First-principles data

According to PET-OMat-S (machine-learned potential), LiInHf2O6 (Pmm2) (at 6 GPa) has an average volume per atom of 13.6 Å³ per atom.
At the DFT (r2SCAN) level, Ni4Al3Sn (Im-3m) shows an average volume per atom of 12.7 Å³ per atom.
At the MACE-MPA-0 (machine-learned potential) level, In$_2$GeSiO$_7$ (Cm) ((001)-plane biaxial strain: +2.4%) shows an average volume per atom of 13.2 Å³ per atom.
According to PET-OMat-S (machine-learned potential), D022 Ni$_3$Cr (pressure: 6 GPa) has an average volume per atom of 10.6 Å³ per atom.
At the DFT (r2SCAN) level, Hf (Ibam) shows an average volume per atom of 22.4 Å³ per atom. In experiments on Hf (P63/mmc), the volume is 22.35 Å³/atom (diffraction).
At the MACE-MPA-0 (machine-learned potential) level, Al$_4$PAs$_2$Sb (R3m) shows an average volume per atom of 23.9 Å³ per atom.
According to Stillinger-Weber (force field), ZnCdSSe (Cm) ((010)-plane biaxial strain: -3%) has an average volume per atom of 22.9 Å³ per atom.
According to WC, AlGa$_3$P$_3$Sb (P3m1) has an average volume per atom of 22.2 Å³ per atom.